Computed values

compound  symmetry  case  theory  remark  result  measured
InGa4Al3N8  Pm  C substituting for N (site 3 of 8), 1 in 16  r2SCAN+D3(BJ)  -  theoretical largest energy gap near the Fermi level 2.119 eV; theoretical ε(lowest unoccupied) − ε(highest occupied) 0.000 eV  -
scheelite-type CaMoO4  I41/a  Ga substituting for Mo, 1 in 4  B3PW91  -  theoretical largest energy gap near the Fermi level 2.483 eV; theoretical ε(lowest unoccupied) − ε(highest occupied) 0.000 eV; net spin magnetisation per cell 3 Bohr magnetons; maximum local spin moment 0.622 Bohr magnetons  undoped CaMoO4 (I41/a): band gap 3.87 eV (powder, optical band gap)
MoO3-II  -  yttrium substituting for molybdenum, 1 in 8  HSE  -  theoretical largest energy gap near the Fermi level 2.637 eV; theoretical ε(lowest unoccupied) − ε(highest occupied) 2.637 eV; net spin magnetisation per cell 3 Bohr magnetons; maximum local spin moment 1.629 Bohr magnetons  undoped MoO3 (orthorhombic alpha-MoO3, Pnma): band gap 3.2 eV
YAlO2S  P4mm  neutral S vacancy, 40-atom cell  sX-LDA  -  theoretical largest energy gap near the Fermi level 2.013 eV; theoretical ε(lowest unoccupied) − ε(highest occupied) 2.013 eV  -
Tl2PbHfS4  C2/c  neutral hafnium self-interstitial, 32-atom cell  r2SCAN+rVV10  -  theoretical largest energy gap near the Fermi level 0.646 eV; theoretical ε(lowest unoccupied) − ε(highest occupied) 0.000 eV  -
Mn3WO6  R3  gold substituting for manganese (site 2 of 3), 1 in 12  HSE  doubtful  theoretical largest energy gap near the Fermi level 1.959 eV  -
PtS  P42/m  Ca substituting for Pt (site 3 of 3), 3.12% Ca  HSE  -  theoretical largest energy gap near the Fermi level 1.272 eV; theoretical ε(lowest unoccupied) − ε(highest occupied) 1.272 eV  undoped PtS (tetragonal, B17, P42/mmc): optical gap 0.8 eV (polycrystal)
YScO2  R-3m  neutral antisite yttrium on the scandium sublattice, 28-atom cell  r2SCAN50  -  theoretical largest energy gap near the Fermi level 0.341 eV; theoretical ε(lowest unoccupied) − ε(highest occupied) 0.341 eV  -
Ba2LaTaO6  R-3  cerium substituting for barium, 25% Ce  HSE  -  theoretical largest energy gap near the Fermi level 2.310 eV; theoretical ε(lowest unoccupied) − ε(highest occupied) 0.453 eV; net spin magnetisation per cell 2 Bohr magnetons; maximum local spin moment 1.133 Bohr magnetons  -
Na2LiTaS4  P-42m  -  LDA  -  theoretical largest energy gap near the Fermi level 3.026 eV; theoretical ε(lowest unoccupied) − ε(highest occupied) 3.026 eV  -
InGa2Sb3  Cc  zinc substituting for gallium (site 1 of 2), 1 in 12  HSE  -  theoretical largest energy gap near the Fermi level 0.501 eV; theoretical ε(lowest unoccupied) − ε(highest occupied) 0.000 eV  -
CsAuTe  Pmma  neutral antisite cesium on the gold sublattice, 24-atom cell  GW (G0W0 from r2SCAN)  -  theoretical largest energy gap near the Fermi level 2.447 eV; theoretical ε(lowest unoccupied) − ε(highest occupied) 2.447 eV  -
Ba6Ni5O15  R32  -  HSE  -  theoretical largest energy gap near the Fermi level 2.415 eV; theoretical ε(lowest unoccupied) − ε(highest occupied) 2.415 eV; maximum local spin moment 1.699 Bohr magnetons  -
wurtz-stannite Cu2HgSiS4  -  carbon substituting for sulfur (site 3 of 3), 6.25% C  HSE  -  theoretical largest energy gap near the Fermi level 0.979 eV; theoretical ε(lowest unoccupied) − ε(highest occupied) 0.828 eV  -
Mg3Cd2ZnS6  P3m1  -  DD-RSH-CAM  -  theoretical largest energy gap near the Fermi level 3.591 eV; theoretical ε(lowest unoccupied) − ε(highest occupied) 3.591 eV  -
Ga6PAs2Sb3  Cm  neutral missing gallium atom (next to 2 As and 2 Sb), 36-atom cell  HSE  -  theoretical largest energy gap near the Fermi level 0.277 eV; theoretical ε(lowest unoccupied) − ε(highest occupied) 0.000 eV  -
BeCd3O4  Pmn21  bismuth substituting for cadmium (site 2 of 2), 1 in 12  r²SCAN  -  theoretical largest energy gap near the Fermi level 1.204 eV; theoretical ε(lowest unoccupied) − ε(highest occupied) 0.000 eV  -
In6P5As  Pm  -  HSE  -  theoretical largest energy gap near the Fermi level 1.166 eV; theoretical ε(lowest unoccupied) − ε(highest occupied) 1.166 eV  -
Zn3WN4  Pmn21  Au substituting for Zn (site 2 of 2), 1 in 12  HSE  -  theoretical largest energy gap near the Fermi level 2.204 eV; theoretical ε(lowest unoccupied) − ε(highest occupied) 0.871 eV; net spin magnetisation per cell 1 Bohr magnetons; maximum local spin moment 0.300 Bohr magnetons  undoped Zn3WN4 (Pmn21): band gap 4.0 eV (powder, diffuse reflectance)
Zn2BiSbO6  R-3  neutral Zn-on-Sb antisite, 40-atom cell  GGA-PBEsol  -  theoretical largest energy gap near the Fermi level 1.555 eV; theoretical ε(lowest unoccupied) − ε(highest occupied) 0.000 eV  -
TlCdAsBr6  P312  neutral Br interstitial, 27-atom cell  BLYP  -  theoretical largest energy gap near the Fermi level 2.275 eV; theoretical ε(lowest unoccupied) − ε(highest occupied) 0.000 eV  -
Ca2BiTaO6  R-3  -  HSE  -  theoretical largest energy gap near the Fermi level 3.465 eV; theoretical ε(lowest unoccupied) − ε(highest occupied) 3.465 eV  -
kesterite Cu2ZnSnSe4  -  boron substituting for tin, 1 in 4  r²SCAN  -  theoretical largest energy gap near the Fermi level 0.336 eV; theoretical ε(lowest unoccupied) − ε(highest occupied) 0.000 eV  undoped Cu2ZnSnSe4 (tetragonal, I-4): band gap 1.0 eV
InGa5P2As4  Pmm2  neutral antisite gallium on the arsenic sublattice (site 3 of 4), 24-atom cell  AK13  -  theoretical largest energy gap near the Fermi level 0.651 eV; theoretical ε(lowest unoccupied) − ε(highest occupied) 0.000 eV  -
SrPdBi2O6  R3  -  HSE  -  theoretical largest energy gap near the Fermi level 2.219 eV; theoretical ε(lowest unoccupied) − ε(highest occupied) 2.219 eV  -
Ge5Si2  Imma  -  GGA-PBEsol  doubtful: the k-points may have missed a band edge, or a crossing of bands  theoretical largest energy gap near the Fermi level 0.316 eV; theoretical ε(lowest unoccupied) − ε(highest occupied) 0.316 eV  -
SnF3  Fm-3m  -  HSE  -  theoretical largest energy gap near the Fermi level 3.876 eV; theoretical ε(lowest unoccupied) − ε(highest occupied) 3.876 eV  -
GaAl6As6Sb  R3m  neutral missing aluminum atom (site 5 of 6), 42-atom cell  HSE  -  theoretical largest energy gap near the Fermi level 0.435 eV; theoretical ε(lowest unoccupied) − ε(highest occupied) 0.000 eV; net spin magnetisation per cell 1 Bohr magnetons; maximum local spin moment 0.329 Bohr magnetons  -
scheelite-type SrMoO4  -  arsenic substituting for molybdenum, 1 in 4  r²SCAN  -  theoretical largest energy gap near the Fermi level 3.880 eV; theoretical ε(lowest unoccupied) − ε(highest occupied) 0.026 eV  -
MgZn5SSe5  Pm  iodine substituting for selenium (site 5 of 5), 1 in 10  GGA-PBEsol  -  theoretical largest energy gap near the Fermi level 1.371 eV; theoretical ε(lowest unoccupied) − ε(highest occupied) 0.000 eV  -
Mg4Al2Ta2SeN7  P1  far pair  r²SCAN  -  theoretical largest energy gap near the Fermi level 2.570 eV; theoretical ε(lowest unoccupied) − ε(highest occupied) 0.607 eV  -
CaSi2O5  P-1  Fe substituting for Si (site 5 of 5), 1 in 8  HSE  -  theoretical largest energy gap near the Fermi level 1.945 eV; theoretical ε(lowest unoccupied) − ε(highest occupied) 1.601 eV; net spin magnetisation per cell 4 Bohr magnetons; maximum local spin moment 3.293 Bohr magnetons  -